rhombohedral Li$_2$Co$_3$NbO$_8$ in R$\bar{3}$m, -3% strain applied along the [1$\bar{1}$00] axis by PET-MAD-S 1.6+D3(BJ) (machine-learned potential) => volume per atom 9.3 Å³ per atom
rhombohedral Ga$_3$AlO$_6$ in R3, biaxial ε$_∥$ = +3%, (0001) plane by GFN1-xTB (tight binding) => volume per atom 10.7 Å³ per atom
rhombohedral CrAl$_5$ in R$\bar{3}$c by PET-OMat-S (machine-learned potential) => volume per atom 14.9 Å³ per atom
tetragonal Ba$_2$ZrTiO$_6$ in P4/mmm, biaxial ε$_∥$ = +1%, (100) plane by GGA-PBE => volume per atom 14.3 Å³ per atom
trigonal Ti$_3$VAl$_2$C$_2$ in P3m1, biaxial ε$_∥$ = -1%, (0001) plane by GGA-PBEsol => volume per atom 12.9 Å³ per atom
orthorhombic FeCo$_3$ in Cmmm, biaxial ε$_∥$ = +2.4%, (001) plane by MEAM (force field) => volume per atom 11.6 Å³ per atom
simple cubic Ge in Pm-3m by vdW-DF-C09 => volume per atom 19.8 Å³ per atom; vs measured: Ge (Fd-3m): volume 22.63 Å³/atom (298 K, diffraction)
tetragonal CaAl$_2$ZrO$_6$ in I$\bar{4}$2m, under 5 GPa by rigid-ion Morse (force field) => volume per atom 9.7 Å³ per atom
monoclinic W$_3$Ag in P2/m by GGA-PBE => volume per atom 16.4 Å³ per atom
zincblende ZnS in F$\bar{4}$3m, -0.8% strain applied along the [110] axis by GGA-PBE => volume per atom 20.2 Å³ per atom; vs measured: unstrained ZnS (F-43m): volume 19.78 Å³/atom (diffraction)
Zr2Ta2Si3Ge in Pm by GGA-PBE => volume per atom 17.4 Å³ per atom
tetragonal ScInN$_2$ in P4/mmm, +3% strain applied along the [001] axis by GGA-PBEsol => volume per atom 12.1 Å³ per atom